DFT results

According to r2SCAN meta-GGA, the (10-10) face of Au1 Co1 Cu4 Sn6 [P-3m1, #164] (thickness t = 7.1 Å) has a density of states within about 0.2 eV of the Fermi level of 0.640 states/eV per atom.
At the PET-OMAD-S (machine-learned potential) level, C3 Hf2 Nb2 [P-1, #2] shows a volume of 13.2 Å³ per atom.
According to SevenNet-0+D3(BJ) (machine-learned potential), Sn3S2Se4 [C2/m] has a shear modulus (Hill average) of 15.06 GPa, a Young's modulus (Hill average) of 39.41 GPa and a Poisson's ratio (Hill average) of 0.308.
According to r2SCAN meta-GGA, Au1 Br4 Rb1 [P2_1/c, #14] has a volume of 34.6 Å³ per atom. In experiments on it, the volume is 33.87 Å³/atom (diffraction).
According to MACE-MPA-0+D3(BJ) (machine-learned potential), the (001) surface of In2SnO5 [Cmcm] (10.5 Å film) has a surface energy of 1.23 J/m².
At the mTASK level, La2NiGa10 [I4/mmm] shows a density of states within about 0.4 eV of the Fermi level of 0.182 states/eV per atom.
According to PET-OMat-S (machine-learned potential), Bi(Sn) in Sn1 Te3 [P4/mmm, #123] (1 in every 8 substituted) has a substitution energy of 0.35 eV.
At the HISS level, La2Ni4AgSi3 [P-4m2] shows a density of states within about 0.4 eV of the Fermi level of 0.462 states/eV per atom.
According to GGA-PBEsol, Mn23C6 [Fm-3m] (remark: doubtful) has a density of states within about 0.4 eV of the Fermi level of 1.110 states/eV per atom, a spin polarisation near the Fermi level of 7.06 % and a largest spin moment on one atom of 1.815 μB.
At the r2SCAN meta-GGA level, Cr(Mn) in Al12 Mn1 [Im-3, #204] (1 in every 4 substituted) shows a substitution energy of 0.21 eV.
According to rVV10, As(S) (site 2 of 4) in S8 Sn1 Ti1 Zr2 [P2/m, #10] (1 in every 16 substituted) has a density of states within about 0.4 eV of the Fermi level of 0.303 states/eV per atom.
According to r2SCAN meta-GGA, Br3 Ca2 Cl4 Cs4 I1 [Amm2, #38] (remark: doubtful) has a hole mass (harmonic mean over directions) of 1.855 m_e.
At the HSE06 hybrid DFT level, Ir(Ge) in A15 Nb3Ge (x_Ir = 12.5%) shows a density of states within about 0.4 eV of the Fermi level of 0.746 states/eV per atom.
According to DFT-LDA, Co4 Ir1 [I4/mmm, #139] has a density of states within about 0.2 eV of the Fermi level of 1.398 states/eV per atom, a spin polarisation near the Fermi level of -21.19 % and a largest spin moment on one atom of 1.553 μB.
At the HISS level, the (010) face of Ba3 Ge2 In4 [C2/m, #12] (thickness t = 9.5 Å) shows a density of states within about 0.2 eV of the Fermi level of 0.432 states/eV per atom.
According to r2SCAN meta-GGA, the (001) face of Au2 Pd3 Sn2 [C2/m, #12] (thickness t = 13.1 Å) has a density of states within about 0.2 eV of the Fermi level of 0.367 states/eV per atom.
According to r2SCAN+SOC, the (0001) surface of PdAu3 [P63/mmc] (9.4 Å film) (remark: doubtful: it includes the strain energy of another functional's geometry) has a surface energy of 1.09 J/m².
According to r2SCAN meta-GGA, Ag2 B1 Ga1 O4 [I-4, #82] has a volume of 11.3 Å³ per atom.
According to HSE06 hybrid DFT, the (311) face of L12 VRh3 (thickness t = 6.8 Å) has a density of states within about 0.2 eV of the Fermi level of 0.618 states/eV per atom.
At the HSE06 hybrid DFT level, the (001) face of Hf2 Ir1 Pd1 [Cmcm, #63] (thickness t = 8.6 Å) shows a work function of 4.11 eV.
At the HSE06 hybrid DFT level, Cu4 Ni2 Y1 [I4/mmm, #139] shows a density of states within about 0.2 eV of the Fermi level of 0.328 states/eV per atom.
According to r2SCAN+D3(BJ), Si(N) in Al2 N1 P1 [R3m, #160] (1 in every 7 substituted) has a lattice constant a of 3.476 Å, a lattice constant c of 17.72 Å, a mean distance from the doped site to its 4 nearest neighbours of 2.368 Å and a change in volume per atom of 4.422 %.
At the HSE06 hybrid DFT level, Ge substituting for O in HfSiO4 [I41/amd] (1 in 24) shows a calculated gap between filled and empty levels of 2.292 eV.
At the HISS level, Hf1 Si1 Ti1 [P-62m, #189] shows a density of states within about 0.2 eV of the Fermi level of 0.330 states/eV per atom.
At the r2SCAN-L level, Ga3 In1 Se4 [P2/m, #10] shows a mean electron effective mass of 0.15 electron masses.
According to DD-RSH-CAM, Ag(Ge) in β-Ge3N4 [P6_3/m, #176] (x_Ag = 5.56%) (remark: doubtful) has a calculated widest gap near the Fermi level of 1.722 eV.
At the PET-MAD-S 1.6 (machine-learned potential) level, S1 Se5 Sn5 [C2/m, #12] shows a formation energy of -0.40 eV per atom.
According to r2SCAN+D3(BJ)-ATM, As(S) in a sheet of P1 S1 Y1 Zn1 (1 in every 8 substituted) has a net spin moment of the cell of 1 μB and a largest spin moment on one atom of 0.479 μB.
According to PET-MAD-S 1.6 (machine-learned potential), Ga(Nb) in Cr3Si-type Nb3Pt (1 in every 24 substituted) has a substitution energy of -0.12 eV.
At the SG4 level, the (100) face of Cu1 F1 S1 Sr1 [P4/nmm, #129] (thickness t = 9.7 Å) (remark: doubtful: it includes the strain energy of another functional's geometry) shows a surface energy of 0.60 J/m².
According to r2SCAN+D3(BJ), Al4 S4 Se1 Te1 [Cm, #8] has a bulk modulus of 31 GPa.
At the HSE06 hybrid DFT level, the (110) face of Ga1 Ir2 Zn1 [P4/mmm, #123] (thickness t = 12.7 Å) (remark: doubtful: it includes the strain energy of another functional's geometry) shows a surface energy of 2.12 J/m².